Calculations on WMoSSe3 [P3m1] with LDA yield a calculated E$_g$^dir of 1.046 eV.
Calculations on ordered Ta$_{0.6}$Nb$_{0.4}$C [C2/m] (-1% uniaxial deformation along [010]) with r²SCAN yield an a-axis lattice constant of 10.54 Å, a length of lattice vector b of 3.129 Å, a c-axis length of 7.772 Å, a density of 11.76 g cm⁻³, an average distance from each atom to its closest neighbor of 2.221 Å and a shortest bond length from C to its first coordination sphere of 2.214 Å.
With PBEsol, we obtain for Li$_2$O$_4$Zn [I4$_1$/amd] a lowest optical-branch frequency at the BZ center (negative for an imaginary mode) of -87.28 cm⁻¹.
With PBE, we obtain for AgCuGeTe$_3$ [Cm] a bulk modulus B$_0$ of 43 GPa.
With rev-vdW-DF2, we obtain for WReS2Se2 [P-6m2, No. 187] a V/N of 19.5 A^3/atom.
With PET-MAD-S 1.6 (machine-learned potential), we obtain for ordered Ta$_{0.5}$Nb$_{0.5}$N [P3m1] (-1% uniaxial deformation along [11$\bar{2}$0]) a V/N of 10.6 A^3/atom.
With PBE, we obtain for ilmenite sodium bismuthate [R$\bar{3}$] (external pressure of 1.5 GPa) a volumetric change of -2.699 %.
Calculations on Ta$_2$O$_5$ (tantalum pentoxide) [Cmmm] with LDA (remark: doubtful: it includes the strain energy of another functional's geometry) yield an energy per atom referenced to the Pmmn structure of 0.12 meV atom⁻¹.
Calculations on Mg5HgSTe2Se3 [Cm] with PBEsol yield a shortest bond length from S to its first coordination sphere of 2.496 Å and a longest S–neighbour distance in the first coordination sphere of 2.509 Å.
Calculations on Zr2CN [P4/mmm] (+3% uniaxial strain along [001]) with PBEsol yield an a-axis lattice constant of 3.248 Å, a c-axis length of 4.749 Å, a density of 6.910 g cm⁻³, an average distance from each atom to its closest neighbor of 2.297 Å, a shortest bond length from C to its first coordination sphere of 2.297 Å and a longest C–neighbour distance in the first coordination sphere of 2.375 Å.
Calculations on In4PAs3 [I-42m] with PBEsol yield a calculated VBM–CBM gap of 0.00 eV.
Calculations on CuIn$_2$O$_6$Sn [P$\bar{6}$m2] (-1% isotropic strain within the (0001) plane) with CHGNet 0.3.0 (machine-learned potential) yield a V/N of 12.9 A^3/atom.
Calculations on N$_4$OSTi$_4$ [Cm] ([001]–[010] shear strain: +2.25%) with PBE yield a conduction-band effective mass of 1.03 m_e.
Calculations on GaIn$_3$P$_2$Sb$_2$ [Cmm2] (external pressure of 4 GPa) with PBEsol yield a V/N of 26.5 A^3/atom.
With r²SCAN, we obtain for PbSiO$_3$ (lead metasilicate) [Pm$\bar{3}$m] (using the PbGeO$_3$ cell parameters) a bulk modulus B$_0$ of 137 GPa. Experiment gives unstrained PbSiO3 (P2/c) a bulk modulus of 52 GPa (synchrotron X-ray diffraction in a diamond anvil cell with helium).
Calculations on BrNNi$_2$ [P3m1] (external pressure of 5 GPa) with PBEsol yield an a-axis lattice constant of 3.200 Å, a c-axis length of 5.968 Å, a density of 6.628 g cm⁻³, an average distance from each atom to its closest neighbor of 1.946 Å, a shortest bond length from N to its first coordination sphere of 1.734 Å and a longest N–neighbour distance in the first coordination sphere of 1.853 Å.